| Formula | Space group | System | Functional | Remark | Result | observed |
|---|---|---|---|---|---|---|
| B6Si | R-3m | - | PET-OMat-S (machine-learned potential) | - | ω_max(Γ) of the simulation cell 975.9 1/cm | - |
| manganese monogermanide (MnGe) | P6/mmm, no. 191 | at the lattice parameters of MnSn | DFT (PBEsol) | - | net magnetization 1.12 μB per atom | unstrained MnGe (cubic B20 (FeSi type), P213): saturation moment per atom 1 μB (ceramic, high-field magnetisation) |
| MoSiGe | P3212 | at 3 GPa | DFT (PBEsol) | - | lowest optical-branch frequency at the BZ center (negative for an imaginary mode) 151.7 1/cm | - |
| double perovskite Ba2LuBiO6 | - | - | DFT (r2SCAN) | doubtful: two programs disagree under PBEsol; without LO-TO splitting | top zone-centre optical mode 706 1/cm | - |
| Sr2BN2Br | R-3m | - | DFT (PBEsol) | doubtful: two programs disagree under PBEsol | direction-averaged lattice contribution to the thermal conductivity at room temperature 4.542 W m⁻¹ K⁻¹; κ_ph(300 K) perpendicular to the c axis 5.424 W m⁻¹ K⁻¹; direction-averaged lattice contribution to the thermal conductivity at room temperature with every element isotopically pure 4.589 W m⁻¹ K⁻¹ | - |
| Cu4Fe2SiGeS8 | Pm, no. 6 | - | DFT (PBEsol) | without LO-TO splitting | top zone-centre optical mode 482 1/cm | - |
| Rb3K3Hg3Te2Se | Imm2, no. 44 | at p = 4 GPa | DFT (r2SCAN) | without LO-TO splitting | top zone-centre optical mode 148 1/cm | - |
| SrTe2O6 | R3, no. 146 | - | DFT (PBEsol) | - | average electron effective mass 1.76 m0 | - |